At the r2SCAN level, Ba₂SeTe in R3̄m, #166 (remark: without LO-TO splitting) shows a maximum zone-center phonon frequency (no LO-TO splitting) of 120 cm-1. Experiment gives YTaO4 (C2/c) at ambient pressure a highest zone-centre phonon of 825 cm⁻¹ (powder, Raman at room temperature). At the MACE-MPA-0 (machine-learned potential) level, M-YTaO₄ in C2/c, #15 (external pressure of 1.5 GPa) (remark: without LO-TO splitting) shows a maximum zone-center phonon frequency (no LO-TO splitting) of 786 cm-1. According to HSE06+D3(BJ), AcF₂I in P3̄m1, #164 (under uniaxial strain of -0.8% in the [11̄00] direction) (remark: without LO-TO splitting) has a maximum zone-center phonon frequency (no LO-TO splitting) of 339 cm-1. According to r2SCAN, BaAlGaSe₄ in Ama2, #40 (remark: without LO-TO splitting) has a maximum zone-center phonon frequency (no LO-TO splitting) of 393 cm-1.